La2TiO5 (Pnma): calculated and measured properties

Density
- calculated, HSE06+D3: 5.62 g/cm³
- calculated, HSEsol: 5.6 g/cm³
- calculated, r²SCAN+U+rVV10: 5.48 g/cm³
- calculated, DFT-PBEsol: 5.547 g/cm³
- calculated, hybrid DFT (HSE06): 5.47 g/cm³
- calculated, r²SCAN+U: 5.43 g/cm³
- calculated, DFT-PBE: 5.367 g/cm³
- calculated, DFT (r2SCAN): 5.44 g/cm³
- experiment: 5500 kg/m³, or 5.5 g/cm³

Volume
- calculated, hybrid DFT (HSE06): 15.39 Å³/atom
- calculated, SevenNet-0 (machine-learned potential): 15.74 Å³/atom
- calculated, HSE06+D3: 14.98 Å³/atom
- calculated, r²SCAN+U: 15.52 Å³/atom
- calculated, DFT-PBEsol: 15.18 Å³/atom
- calculated, DFT (r2SCAN): 15.49 Å³/atom
- calculated, HSEsol: 15.03 Å³/atom
- calculated, PET-OMat-S+D3(BJ) (machine-learned potential): 15.37 Å³/atom
- calculated, DFT-PBE: 15.69 Å³/atom
- calculated, r²SCAN+U+rVV10: 15.37 Å³/atom
- calculated, PET-MAD-S 1.6 (machine-learned potential): 15.47 Å³/atom
- calculated, PET-OMat-S (machine-learned potential): 15.7 Å³/atom
- experiment: 15.46 Å³/atom (293 K, diffraction)
- experiment: 15.32 Å³/atom (diffraction)